Calculated properties

At the HSE06+D3(BJ) level, ZrTiSe4 (C2) shows a calculated smallest valence-to-conduction band gap at the same k-point of 0.543 eV. At the DFT-r2SCAN level, CaCoFeGe2 (I-4m2) shows an electronic density of states near the Fermi level (within about 0.2 eV) of 0.485 states/eV per atom, an electron spin polarization in an energy window around E$_{F}$ of 3.26 % and a highest spin magnetic moment among all atomic sites of 2.724 μB. At the DFT-PBEsol level, orthorhombic ZnCd$_{2}$SSe$_{2}$ (Cmc2$_{1}$, No. 36) shows a volume per atom of 24.9 Å^3/atom. According to DFT-r2SCAN, tetragonal V-Pd-Ni compound V$_{2}$PdNi$_{3}$ (P4/mmm, No. 123) has a volume per atom of 12.0 Å^3/atom. At the SevenNet-0+D3(BJ) (machine-learned potential) level, trigonal In$_{4}$B$_{2}$P$_{5}$As (P3m1, No. 156) (remark: without LO-TO splitting) shows a maximum zone-center phonon frequency (no LO-TO splitting) of 556 cm⁻¹. According to r2SCAN-L, trigonal Co-Ni compound Co$_{3}$Ni$_{2}$ (P-3m1, No. 164) has a net magnetic moment μ of 1.25 Bohr magnetons per atom. In the lab, Co0.6Ni0.4 (alloy, Fm-3m) shows a saturation moment per atom of 1.33 μB. At the mBEEF level, monoclinic trimagnesium diphosphide (C2/m, No. 12) (-1.6% (001) biaxial strain) shows a strain energy of 4.685 meV atom⁻¹ and an average in-plane normal stress (+ tensile, − compressive) of -2.398 GPa. According to B3PW91, triclinic C$_{2}$H$_{8}$ClN$_{5}$O (P-1, No. 2) (at 2 GPa) has a calculated smallest valence-to-conduction band gap at the same k-point of 6.218 eV. According to SCAN0, tetragonal Al$_{2}$CaSe$_{2}$S$_{2}$ (P-4, No. 81) has a calculated smallest valence-to-conduction band gap at the same k-point of 5.604 eV. According to MACE-MPA-0 (machine-learned potential), tetragonal Ag-Pt-Au compound AgPtAu$_{6}$ (I4/mmm, No. 139) has a bulk elastic modulus of 139 GPa. At the DFT-r2SCAN level, monoclinic Y-Pt compound YPt$_{5}$ (Cm, No. 8) shows an electronic density of states near the Fermi level (within about 0.4 eV) of 0.811 states/eV per atom. At the DFT-r2SCAN level, orthorhombic SrPbHf$_{2}$O$_{6}$ (strontium lead hafnium oxide) (Pmma, No. 51) (ordering with Pmma symmetry, 33% of pairs unlike) shows a ρ$_{calc}$ of 9.066 g/cm3, an average nearest-neighbor distance of 2.171 Å, a lattice parameter along the a axis of 5.790 Å, a lattice parameter b of 8.132 Å and a c lattice constant of 5.818 Å. At the r2SCAN+rVV10 level, cubic carbon diselenide (Pa-3, No. 205) (at 3 GPa) (remark: doubtful) shows an effective mass of electrons of 1.35 m_e. According to r2SCAN+D3(BJ), tetragonal carbon dioxide (P4$_{2}$/mnm, No. 136) (remark: doubtful) has a hole eff. mass (directional harmonic avg.) of 3.394 m_e. According to PBEsol+DMFT, Y5ScPt3Pd3 (Imm2) has a largest persistent d-electron local moment in the paramagnet of 0.007 μB, a maximum equal-time d-shell moment of 0.735 μB and a quasiparticle mass enhancement of 1.004. At the DFT-PBEsol level, bcc strontium shows a lattice parameter along the a axis of 4.677 Å, a ρ$_{calc}$ of 2.844 g/cm3 and an average nearest-neighbor distance of 4.050 Å. Measurements on it find a = 4.85 Å (γ, cI2) and a density of 2.52 g/cm³ (γ, bcc, high-temperature phase, actual measurement temperature unclear). At the DFT-PBEsol level, Ni5PbGe (P4/mmm) shows a C$_{33}$ of 238.8 GPa, a C$_{44}$ of 73.54 GPa, a VRH Poisson's ratio of 0.337, a speed of sound (longitudinal, polycrystalline) of 4.948 km/s, a S-wave velocity of the polycrystalline material of 2.454 km/s and a Debye characteristic temperature from elastic data of 348.2 K. At the DFT-r2SCAN level, cubic manganese monogermanide (P2$_{1}$3, No. 198) shows a net magnetic moment μ of 1.26 Bohr magnetons per atom. In the lab, it shows a saturation moment per atom of 1 μB (cubic B20 (FeSi type), ceramic, high-field magnetisation). At the PBEsol+DMFT level, FePt3Co12 (P4/mmm) shows a largest persistent d-electron local moment in the paramagnet of 1.824 μB and a maximum equal-time d-shell moment of 2.397 μB. According to PET-MAD-S 1.6 (machine-learned potential), rhombohedral Sc$_{4}$CdP$_{4}$Se (R3m, No. 160) has a frequency of the lowest Γ-point optical mode (negative values denote imaginary frequencies) of 30.88 cm⁻¹. According to PET-OMAD-S (machine-learned potential), Hf3Nb2N5 (C2/m) has a heat of formation of -1.65 eV atom⁻¹. At the DFT-HSE06 level, tetragonal Li$_{2}$MnSnSe$_{4}$ (lithium manganese tin selenide) (I-4, No. 82) (+3% (110) biaxial strain) shows a net magnetic moment μ of 0.00 Bohr magnetons per atom. At the DFT-HSE06 level, trigonal WHfSe$_{2}$Te$_{2}$ (P3m1, No. 156) (at 1.5 GPa) shows a calculated energy band gap of 0.00 eV. According to HSE06+D3(BJ), monoclinic NbOBrI$_{2}$ (C2/m, No. 12) (-0.5% (010) biaxial strain) has a calculated smallest valence-to-conduction band gap at the same k-point of 1.468 eV.